First-principles data

Measurements on unstrained Au3Cu (Pm-3m) find a volume of 17.07 Å³/atom (diffraction). When Au$_{3}$Cu (space group Pm$\bar{3}$m) (biaxially strained by +1% in the (110) plane) is calculated with HSE06, the average volume per atom is 16 Å³/atom.
When ordered Sc$_{0.4}$In$_{0.4}$Al$_{0.2}$N (space group R$\bar{3}$m) (pressurized to 3 GPa) is calculated with HSE06, the calculated smallest valence-to-conduction band gap at the same k-point is 3.084 eV.
When unstrained BN (hexagonal, AA' stacking, P63/mmc) is measured, the highest zone-centre phonon is 1366 cm⁻¹ (Raman spectroscopy). We ran rVV10 on h-BN (+3.6% [11$\bar{2}$0]/[0001] shear strain) (remark: doubtful: differences from other cells or methods may come from unequal k-meshes, smearings or other settings; without LO-TO splitting) and found that its highest-frequency Γ mode without LO–TO splitting is 1324 cm⁻¹.
When O$_{3}$Sr$_{2}$Zn (space group Pnma) is calculated with r2SCAN+D3(BJ), the effective mass of electrons is 0.34 m_0.